Calculations on orthorhombic mercury(II) oxide ((001) biaxial strain, ε = -2%) with rVV10 yield a volume of 16.8 Å³/atom. In the lab, unstrained HgO (Pnma) shows a volume of 16.07 Å³/atom (diffraction). Calculations on L12 YAl3 (Pm-3m) with PET-OMAD-S (machine-learned potential) yield a volume of 18.9 Å³/atom. Calculations on gamma'-MoC (P63/mmc) (at 12 GPa) with HISS yield a volume of 9.8 Å³/atom. Calculations on monoclinic Zn₃BeSe₄ (Pm) ((010) biaxial strain, ε = +0.8%) with GGA-PBEsol yield a volume of 21.1 Å³/atom. Calculations on rhombohedral Ga₂PSb (R3m) with BEEF-vdW yield a volume of 25.6 Å³/atom. Calculations on tetragonal HgAg₂GeTe₄ (I4̄2m) with r2SCAN+SOC yield a volume of 32.2 Å³/atom. Calculations on trigonal PbCdSSe (P3m1) with r2SCAN+rVV10 yield a volume of 30.9 Å³/atom. Calculations on orthorhombic CuCsO₂ (Cmcm) with PBEsol+D3(BJ) yield a volume of 20.5 Å³/atom. Experimentally, it has a volume of 21.59 Å³/atom (diffraction). With HISS+SOC, we obtain for monoclinic SnCdCu₂STe₃ (Cm) (P = 1 GPa) a volume of 27.2 Å³/atom. Calculations on CuAlTe2 (I-42d) (-3% biaxial strain in the (100) plane) with r2SCAN+D3(BJ)-ATM yield a volume of 26.3 Å³/atom. With GGA-PBEsol, we obtain for AgPbCl3 (Pm) a volume of 31.4 Å³/atom. With GAM, we obtain for TiTaMoAl (Cmm2) a volume of 16.4 Å³/atom. Calculations on hexagonal boron phosphide (P6₃/mmc) with MS2 yield a volume of 10.1 Å³/atom. In experiments on BP (F-43m), the volume is 11.68 Å³/atom (diffraction). With GGA-PBEsol, we obtain for CsYSTe (R3m) a volume of 32.5 Å³/atom. With r²SCAN, we obtain for tetragonal AlInP₂ (P4̄m2) a volume of 22.9 Å³/atom. Calculations on trigonal Al₃CuNiPt (P3m1) (uniaxially strained by -1.2% along [11̄00]) with HSE yield a volume of 13.1 Å³/atom.